First-principles data

| formula | space group | system | theory | result | lab value |
|---|---|---|---|---|---|
| LaCO | No. 12 | - | r2SCAN | E<sub>form</sub> -2.13 eV per atom | formation enthalpy -2.313 eV/atom (CO equilibrium pressure over La2O3 + C) |
| NiFeSi | No. 62 | - | r2SCAN | E<sub>form</sub> -0.35 eV per atom | - |
| PtSbF<sub>8</sub> | No. 2 | - | r2SCAN | calculated energy band gap 0.84 eV | - |
| Ba2FeSnO6 | I4/mmm | - | r2SCAN | average volume per atom 13.4 A^3/atom | - |
| KWF7 | R3m | - | HSE06 | E<sub>form</sub> -2.84 eV per atom | - |
| CrPbO<sub>3</sub> | No. 161 | - | r2SCAN+U+rVV10 | E<sub>form</sub> -1.75 eV per atom | - |
| Ir<sub>2</sub>Mn | No. 62 | - | r2SCAN | average volume per atom 13.8 A^3/atom | - |
| AgPt<sub>2</sub>Rb<sub>3</sub> | No. 72 | - | r2SCAN+rVV10 | magnetization M 0.00 Bohr magnetons per atom | - |
| Ce<sub>2</sub>(CN<sub>2</sub>)<sub>3</sub> (cerium carbodiimide) | No. 12 | - | r2SCAN+rVV10 | E<sub>form</sub> -0.90 eV per atom | - |
| Cs4OI2 | I4/mmm | - | PBE | average volume per atom 49.4 A^3/atom | - |
| Ni<sub>3</sub>Ge<sub>2</sub>Si | No. 194 | - | r2SCAN | compression modulus 163 GPa | - |
| Pb5Ta2O8I4 | P1 | - | r2SCAN | average volume per atom 23.4 A^3/atom | - |
| Mg<sub>9</sub>CaO<sub>10</sub> | No. 47 | - | PBEsol | PBEsol (∂P/∂T)_V at 300 K 5.30 MPa/K | - |
| LiGaS2 | I-42d | ion: Li, by: vacancy, directions: 1 | r2SCAN+rVV10 (on a learned potential's structures, which DFT didn't relax again where its forces were small, with any size correction from that potential's own relaxations) | migration barrier for vacancy-mediated Li diffusion 0.44 eV | - |
| OsSi<sub>2</sub> (osmium disilicide) | No. 64 | - | r2SCAN | E<sub>form</sub> -0.48 eV per atom | formation enthalpy -114.7 kJ/mol |
| PdCs<sub>4</sub>Te<sub>2</sub> | No. 166 | - | HSE06 | calculated energy band gap 2.13 eV | - |
| Cs<sub>2</sub>TeO<sub>3</sub> (cesium tellurite) | No. 11 | - | a learned potential, on a structure that the potential relaxed and DFT didn't | volume after relaxation with a machine-learning interatomic potential instead of DFT 26.71 A^3/atom; MLFF formation energy E<sub>form</sub> of the MLFF-optimised structure without DFT re-optimisation -1.593 eV per atom; machine-learned force field energy above the hull of competing phases (MLFF-optimised geometry, not optimised by DFT) 94 meV per atom | - |
| AlGdSi<sub>2</sub> | No. 164 | - | r2SCAN | calculated energy band gap 0.00 eV | - |
| NbTi<sub>3</sub>Sb<sub>4</sub> | No. 164 | - | r2SCAN | E<sub>form</sub> -0.44 eV per atom | - |
| tetragonal neodymium vanadate | - | - | PET-OMat corrected by r2SCAN | absolute value of the average linear CTE (300–1200 K) 5.7 ×10⁻⁶ K⁻¹; thermal expansion anisotropy (α<sub>max</sub> − α<sub>min</sub> along the cell axes) from 300 K to 1200 K in MD with a DFT-corrected potential 7.4 ×10⁻⁶ K⁻¹ | - |
| Pt<sub>2</sub>LiSe<sub>3</sub> | No. 166 | - | r2SCAN | D<sub>calc</sub> 7.90 g/cc; energy relative to competing phases 53 meV per atom; cohesive energy per atom 4.04 eV per atom | - |
| VO2(M1) | P21/c | - | r2SCAN+U | calculated minimum direct energy gap 0.73 eV | - |
| Sn<sub>4</sub>NdSb<sub>4</sub> | No. 164 | - | PBEsol | D<sub>calc</sub> 6.87 g/cc; density of states at the Fermi level 0.31 per eV per atom | - |
| LaCsCl<sub>3</sub> | No. 221 | - | r2SCAN | average volume per atom 36.0 A^3/atom | - |
| Sc2MnCo | Fm-3m | - | r2SCAN | magnetization M 1.01 Bohr magnetons per atom | - |
| IrNaK<sub>2</sub>O<sub>6</sub> | No. 225 | - | r2SCAN | D<sub>calc</sub> 4.56 g/cc; cohesive energy per atom 3.82 eV per atom | - |
| Ba2CdAs2 | Cmc21 | - | r2SCAN | D<sub>calc</sub> 5.42 g/cc; energy relative to competing phases -70 meV per atom; cohesive energy per atom 3.34 eV per atom | - |
| Al<sub>4</sub>Gd | No. 74 | - | r2SCAN | E<sub>form</sub> -0.35 eV per atom | - |
| RuReB<sub>4</sub> | No. 187 | - | r2SCAN | E<sub>form</sub> -0.40 eV per atom | - |
| BaMg2Sb2 | I4/mmm | compare: structure | LDA | DFT-LDA atomic volume 28.76 A^3/atom; E<sub>f</sub> (LDA) -0.787 eV per atom | BaMg2Sb2 (P-3m1): volume 31.92 Å³/atom (diffraction) |
| VRbBr<sub>3</sub> | No. 194 | - | r2SCAN+U | average volume per atom 30.9 A^3/atom | volume 29.85 Å³/atom (diffraction) |
| orthorhombic IrV | - | - | PBE | shear modulus G 117.2 GPa; Young's modulus E 308 GPa | - |